Simulation summary

[DFT-r2SCAN] CaMg4GeAs2 (space group P-3m1): volume per atom = 23.4 A^3/atom
[r2SCAN+rVV10] orthorhombic CsAgCdSe2 (space group Cmme): volume per atom = 30.2 A^3/atom
[r2SCAN+rVV10] hexagonal KBa2Cu3As3 (space group P-62m): volume per atom = 24.3 A^3/atom
[DFT-HSE06] orthorhombic KY2CuSe4 (space group Cmcm): volume per atom = 25.8 A^3/atom
[DFT-HSE06] CsFeF4 (space group P4/mmm): volume per atom = 17.2 A^3/atom
[DFT-r2SCAN] orthorhombic LiF·2H2O (space group Pna21): volume per atom = 8.7 A^3/atom
[DFT-r2SCAN] trigonal Ca4U2O9 (space group P3c1): volume per atom = 14.8 A^3/atom
[DFT-r2SCAN] orthorhombic Fe5O6(OH)2 (space group Imm2): volume per atom = 9.9 A^3/atom
[DFT-PBE] rhombohedral ZrNbC2 (space group R-3m): volume per atom = 12.1 A^3/atom
[DFT-r2SCAN] tetragonal La2MgMnNi8 (space group I-42d): volume per atom = 14.6 A^3/atom
[DFT-r2SCAN] tetragonal CaLu4ON4 (space group I4/mmm): volume per atom = 13.4 A^3/atom
[r2SCAN+U] trigonal TiV4O6 (space group P-31m): volume per atom = 10.2 A^3/atom
[r2SCAN+D4] orthorhombic RhO(OH) (space group Pna21): volume per atom = 8.2 A^3/atom
[DFT-r2SCAN] MoCoGa8 (space group Pm-3m): volume per atom = 18.0 A^3/atom
[DFT-r2SCAN] rhombohedral Ra2LaBiO6 (space group R-3): volume per atom = 17.6 A^3/atom
[DFT-PBE] Cs2Cd3Te4 (space group Ibam): volume per atom = 40.7 A^3/atom [experiment: volume = 37.08 Å³/atom (diffraction)]